According to DFT (r2SCAN), the (31-1) face of vaterite-type erbium orthoborate (C2/c, monoclinic) has an E_surf of 0.99 J m⁻².
At the DFT (r2SCAN) level, TiPt4Zn3 (Pmma) shows a ratio of the second-largest to the largest principal plasma energy of 0.99, a planar-surface αs of 41 %, a T_vis (daylight, 10 nm thick film) of 21 %, a negative of the ratio of the real to the imaginary part of the permittivity at 633 nm of 0.00, a reflectance (633 nm) of 54 % and a polarization contrast in reflectance at 633 nm of 5 points.
According to r2SCAN+rVV10, the scandium gallium sulfide ScGa₂S₄ (R-3m, rhombohedral) has a bulk elastic modulus of 38 GPa.
According to DFT (r2SCAN), AgCuCdSiTe4 (I-4) has a r2SCAN-calculated ε_inf of 10.27.
According to G0W0@r2SCAN, 413 MAX phase AlTi₄N₃ has a hot-electron lifetime at 2 eV (G0W0) of 4.3 fs, an electron IMFP at 2 eV (G0W0) of 0.9 nm, an electron IMFP at 5 eV (G0W0) of 0.3 nm, a G0W0 quasiparticle lifetime of holes 2 eV below the Fermi level of 6.7 fs and a hot-hole inelastic mean free path λh at 2 eV from one-shot GW of 2.8 nm.
At the DFT (r2SCAN) level, KReO4 (I41/a) shows a bulk elastic modulus of 25 GPa. As measured, KReO4 (I41/a) has a bulk modulus of 18 GPa.
At the hybrid DFT (HSE06) level, ordered Ga₀.₇₅Al₀.₂₅P (I-42m, tetragonal) shows a theoretical Eg^dir of 2.30 eV.
According to DFT (r2SCAN), the rhodium indium silicide Rh₂InSi (Pmmn, orthorhombic) has a ratio of the second-largest to the largest principal plasma energy of 0.92, a planar-surface αs of 43 %, a T_vis (daylight, 10 nm thick film) of 33 %, a negative of the ratio of the real to the imaginary part of the permittivity at 633 nm of 0.07, a reflectance (633 nm) of 51 % and a polarization contrast in reflectance at 633 nm of 21 points.
At the r2SCAN+rVV10 level, the (100) face of antimonselite (antimony selenide) shows an ionization potential of 5.33 eV. Experimentally, it has an ionisation energy of 5.13 eV (orthorhombic, Pbnm setting, (100) face, XPS valence band edge and secondary electron cut-off).
According to DFT (r2SCAN), the (100) face of LiGeBO₄ (I-4, tetragonal) has an ionization potential of 7.70 eV.
At the hybrid DFT (HSE06) level, Sr3InRhO6 (R-3c) shows a theoretical Eg^dir of 3.49 eV.
According to DFT (r2SCAN), the magnesium cadmium selenide Mg₂CdSe₃ (Cc, monoclinic) has a formation energy of -1.24 eV/atom.
At the vdW-DF3-opt2 level, the hafnium boride Hf₃B₄ (Immm, orthorhombic) shows a mass density of 11.90 g/cc, a signed distance to the hull of all other phases (positive above) of 21 meV per atom and a DOS at EF of 0.34 per eV per atom.
According to DFT (r2SCAN), the (0001) face of Sc-Mg-Pd compound Sc₃Mg₂Pd₃ (P6₃/mcm, hexagonal) has an E_surf of 1.17 J m⁻².
According to r2SCAN+rVV10, ordered CdTe₀.₂₅S₀.₇₅ (R3m, rhombohedral) has a r2SCAN-BTE κl ∥ a at 300 K of 4.34 W/m-K, a component of the lattice thermal conductivity tensor along b at 300 K (DFT-r2SCAN, BTE) of 4.34 W/m-K, a κL along c at 300 K (r2SCAN-BTE) of 2.85 W/m-K, a phonon mean free path at 50% cumulative lattice thermal conductivity at 300 K (BTE, r2SCAN) of 34.4 nm, a mean κ_lat at 300 K with no phonon–isotope scattering (r2SCAN phonon BTE) of 3.93 W/m-K and a four-phonon (4ph) share of scattering among the phonons responsible for heat transport at 300 K from the Peierls–Boltzmann equation in r2SCAN of 31.0 %.
At the Boltzmann equation in PET-MAD, on a structure that the potential relaxed and DFT didn't level, Ca₂CdSeS₂ (Cmcm, orthorhombic) (temperature: 300) shows a coherence fraction κC/κL at 300 K (MLIP, BTE) of 5.21 %, a relative weight of the four-phonon channel in the scattering of phonons that carry heat, from MLIP-based Boltzmann transport at 300 K of 10.4 %, a phonon mean free path at 50% cumulative lattice thermal conductivity at 300 K (BTE, machine-learning potential) of 26.9 nm, a lattice thermal conductivity along the a axis at 300 K from the Boltzmann transport equation with a machine learning interatomic potential of 2.16 W/m-K, a lattice contribution to the thermal conductivity along b at 300 K (Boltzmann transport, ML interatomic potential) of 2.17 W/m-K and a lattice thermal conductivity κL in the c direction at 300 K from the phonon BTE with a machine learning interatomic potential of 8.65 W/m-K.